First-principles data

1T-TaTe2 (P-3m1) was studied in HSE06+D3(BJ), where its density of states within about 0.2 eV of the Fermi level equals 0.444 states/eV per atom and its mean Fermi velocity equals 6.925 10⁵ m/s.
Within DFT-PBEsol, Ta4MoSi3 (I4/mcm) is found to have a density of states within about 0.4 eV of the Fermi level of 0.549 states/eV per atom.
Within MACE-MPA-0 (machine-learned potential), Ti$_6$FeGa$_2$ (P-62m) is found to have a bulk modulus of 110 GPa.
MgHg$_2$Be$_2$Se$_5$ (I-4m2) was studied in DFT-r2SCAN, where its calculated band gap equals 1.21 eV.
Within DFT-PBEsol, Tl$_3$SeO$_4$F (I4/mcm) (+2.4% uniaxial strain along [001]) is found to have an electron effective mass of 0.51 electron masses.
TiMnRhGe (F-43m) was studied in PET-OMat-S+D3(BJ) (machine-learned potential), where its formation energy equals -0.66 eV per atom.
CsMnBiCl$_6$ (P312) was studied in PET-OMat-S (machine-learned potential), where its formation energy equals -1.49 eV per atom.
Within LAK, BiSbO$_4$ (I4$_1$/amd) (remark: doubtful) is found to have an electron effective mass of 1.34 electron masses.
Pb$_2$HgSeTe$_2$ (I4/mmm) was studied in DFT-HSE06, where its density of states within about 0.2 eV of the Fermi level equals 0.109 states/eV per atom.
NiRu$_7$ (Fm-3m) was studied in SevenNet-0 (machine-learned potential), where its shear modulus (Hill average) equals 20.38 GPa, its Young's modulus (Hill average) equals 59.69 GPa, its elastic constant C11 equals 295.4 GPa, its elastic constant C12 equals 268.0 GPa, its elastic constant C44 equals 26.63 GPa and its Poisson's ratio (Hill average) equals 0.464.
Within MACE-MPA-0 (machine-learned potential), YNi$_4$InAl$_2$ (R-3m) (remark: without LO-TO splitting) is found to have a highest zone-center phonon of 321 cm⁻¹.
Within BEEF-vdW, Co$_2$NiPd (P2$_1$/m) (on the lattice of Co2NiCu) is found to have a density of states within about 0.2 eV of the Fermi level of 1.014 states/eV per atom, a spin polarisation near the Fermi level of -73.77 % and a largest spin moment on one atom of 1.678 μB.
Within DFT-HSE06, Mn$_3$Si (P6$_3$/mmc) (spins up-up-down) is found to have a calculated band gap of 0.00 eV. In the lab, Mn3Si (Fm-3m) shows a band gap of 0 eV (metallic, no gap).
Within OFR2, InGaPSb (R3m) is found to have a formation energy of -0.14 eV per atom.
Within DFT-PBEsol, Cu$_2$B$_2$SSe$_3$ (Pc) (remark: doubtful: it relaxed to a cell whose proportions differ from the given one's by over 8%) is found to have a formation energy of -0.20 eV per atom.
BaCdTiSe4 (P21/m) (on the lattice of BaSrTiSe4) was studied in DFT-HSE06 (remark: doubtful: a control may not isolate what it is meant to, or may not be quite as described), where its calculated smallest direct gap equals 2.226 eV.
Cd$_4$SSe$_2$Te (P2/m) was studied in mBEEF (remark: doubtful: it includes the strain energy of another functional's geometry), where its formation energy equals -0.43 eV per atom.
Within r2SCAN+D3(BJ), C22H14N2 (P21/c) (at 6 GPa) (remark: without LO-TO splitting) is found to have a highest zone-center phonon of 3553 cm⁻¹.
Ta$_5$Te$_2$ (I4/mmm) was studied in r2SCAN+D3(BJ), where its calculated band gap equals 0.00 eV.
Within DFT-PBEsol, TaCrSi$_3$C$_5$ (P3m1) is found to have a density of states within about 0.2 eV of the Fermi level of 0.295 states/eV per atom, a spin polarisation near the Fermi level of 53.06 % and a largest spin moment on one atom of 1.493 μB.
TiSnPtS$_6$ (R3) (+1% biaxial strain in the (0001) plane) was studied in HSE06+D3, where its electron effective mass equals 1.16 electron masses.
C$_{14}$H$_{10}$N$_2$ (P2$_1$/c) was studied in r2SCAN+D3(BJ), where its lattice constant a equals 10.60 Å, its lattice constant b equals 5.497 Å, its lattice constant c equals 8.104 Å, its density equals 1.471 g/cm³, its mean distance to the nearest neighbour equals 1.141 Å and its β of the conventional cell equals 99.43 °. As measured, it has a = 10.756, b = 5.601, c = 8.329 Å (single crystal, 296 K, single-crystal X-ray diffraction, on the paper's own axes).
Within DFT (LDA), H$_2$CdF$_4$ (C2/m) (at 2.5 GPa) is found to have a hole mass (harmonic mean over directions) of 2.586 m_e.
TaHf$_7$N$_4$ (P3m1) (+1.6% biaxial strain in the (0001) plane) was studied in DFT-HSE06, where its calculated band gap equals 0.00 eV.